DFT-PBEsol gives θ-TaN (space group P-6m2) (+1.5% biaxial strain in the (0001) plane) a D(E) averaged from about 0.2 eV below to about 0.2 eV above EF of 0.038 states/eV per atom, a strain energy per atom of 11.94 meV atom⁻¹ and an average in-plane stress (σxx + σyy)/2 (tensile > 0) of 11.74 GPa.
DFT-PBE predicts that AgCuIn (space group I4mm) has a D(E) averaged from about 0.2 eV below to about 0.2 eV above EF of 0.267 states/eV per atom and a Fermi velocity averaged over the Fermi surface of 11.70 10⁵ m/s.
HSE06@PBE gives HfZrGeSiO8 (space group I-4) (+2.25% uniaxial strain along [100]) a calculated minimum direct band gap of 6.142 eV.
DFT-PBEsol gives In6P3As2Sb (space group P3m1) (-1.5% equibiaxial strain in (0001), other strain components zero) a calculated band-gap energy of 0.00 eV.
SevenNet-0 (machine-learned potential) gives La2NiZnS6 (space group R-3) an atomic volume of 19.9 Å³/atom.
DFT-PBEsol predicts that PbSnSTe (space group P2/m) has an atomic volume of 28.1 Å³/atom.
DFT-PBE predicts that InAl2N3 (space group P3m1) (+1% [11-20] uniaxial strain) has an atomic volume of 12.4 Å³/atom.
DFT-r2SCAN gives B2 W0.5Mo0.5 (space group Pm-3m) an atomic volume of 15.7 Å³/atom.
Measurements on Ba2YNbO6 (Fm-3m) find a volume of 14.99 Å³/atom (diffraction). DFT-PBE predicts that Ba2YNbO6 (space group P4/mmm) has an atomic volume of 15.6 Å³/atom.
HSE06@PBE predicts that MgGeO2 (space group P4/nmm) has a calculated band-gap energy of 2.43 eV.
DFT-PBEsol gives ZnGeSi2N4 (space group I-4) a D(E) averaged from about 0.2 eV below to about 0.2 eV above EF of 0.084 states/eV per atom.
DFT-r2SCAN gives Ti3Hf2C2N3 (space group R3m) (+2.4% equibiaxial strain in (0001), other strain components zero) a calculated band-gap energy of 0.00 eV.
DFT-PBE gives cubic perovskite PbMoO3 (space group Pm-3m) (under an applied pressure of 4 GPa) a D(E) averaged from about 0.2 eV below to about 0.2 eV above EF of 0.415 states/eV per atom.
Experiment gives SiO2 (P41212) a volume of 14.11 Å³/atom (10 K, diffraction). AM05 gives α-cristobalite SiO2 (space group P4_12_12) an atomic volume of 13.4 Å³/atom.
In the lab, unstrained LaPd5 (P6/mmm) shows a volume of 17.97 Å³/atom (diffraction). DFT-PBE predicts that LaPd5 (space group P6/mmm) (+3% biaxial strain in the (0001) plane) has an atomic volume of 19.5 Å³/atom.
PBE+U gives Ba2MnTcO6 (space group I4/mmm) a formation enthalpy of -2.60 eV per atom.
DFT-PBE gives NiAs2 (space group C2/c) (remark: without LO-TO splitting) a maximum zone-center phonon frequency (no LO-TO splitting) of 312 cm⁻¹.
DFT-PBE predicts that Pt3Pd3Si2 (space group Pmmm) has an atomic volume of 14.7 Å³/atom.
r²SCAN+rVV10 gives SnS2 (space group P63/mmc) a ΔE (vs. P63mc phase) of 313.6 meV atom⁻¹.
DFT-PBEsol predicts that NaLiS (space group P63/mmc) has a calculated density of 1.964 g/cm³, a ⟨dNN⟩ of 2.577 Å, a lattice constant a of 4.122 Å, a lattice constant c of 7.122 Å and a Na-site bond length averaged over the 12 nearest neighbours of 2.972 Å.
DFT-PBEsol gives Ba3Zr2TiO9 (space group P4/mmm) (+0.5% [110] uniaxial strain) a strain energy per atom of 0.253 meV atom⁻¹ and a uniaxial stress (tension positive) of 1.249 GPa.
PET-OMat-S (machine-learned potential) gives Mg2ZnO3 (space group P-3m1) (-0.8% biaxial strain in the (0001) plane) a strain energy per atom of 1.397 meV atom⁻¹ and an average in-plane stress (σxx + σyy)/2 (tensile > 0) of -2.877 GPa.
EAM (force field) gives A15 Mo3Pt (space group Pm-3n) (+2% biaxial strain in the (111) plane) a strain energy per atom of 14.54 meV atom⁻¹ and an average in-plane stress (σxx + σyy)/2 (tensile > 0) of 7.230 GPa.
DFT-PBE predicts that CeOTe (space group F-43m) has a calculated density of 6.167 g/cm³, a ⟨dNN⟩ of 2.917 Å, a lattice constant a of 6.736 Å and a Te-site bond length averaged over the 4 nearest neighbours of 2.917 Å.